Computed values

We ran MACE-MPA-0 (machine-learned potential) on FeNiB in Ima2 and found that its atomic volume is 8.9 A^3/atom.
When MoSi<sub>4</sub>TaTi<sub>2</sub> in Pmm2 is calculated with PET-OMat-S (machine-learned potential), the atomic volume is 15.1 A^3/atom.
We ran DFT-LDA on potassium hexafluoropalladate(IV) in Fm-3m and found that its atomic volume is 13.5 A^3/atom. As measured, K2PdF6 (P-3m1) has a volume of 14.68 Å³/atom (diffraction).
When CdSnO2 in P4/nmm (at 1 GPa) is calculated with r2SCAN+D3(BJ), the atomic volume is 15.5 A^3/atom.
We ran GGA-PBEsol on La<sub>3</sub>N<sub>3</sub>O<sub>4</sub>Ta<sub>2</sub> in I-4m2 ([110] axis strained uniaxially by -1.5%) and found that its atomic volume is 13.8 A^3/atom.
We ran rigid-ion Morse (force field) on rutile tin dioxide in P4<sub>2</sub>/mnm and found that its atomic volume is 12.0 A^3/atom. Measurements on SnO2 (P42/mnm) find a volume of 11.92 Å³/atom (diffraction).
We ran GGA-PBEsol on MnAlF5 in Immm and found that its atomic volume is 12.1 A^3/atom. When MnAlF5 (Cmcm) is measured, the volume is 12.03 Å³/atom (diffraction).
When ordered RbCl<sub>0.5</sub>Br<sub>0.5</sub> in P4/mmm (-1.5% isotropic strain within the (001) plane) is calculated with PET-OMAD-S (machine-learned potential), the atomic volume is 30.8 A^3/atom.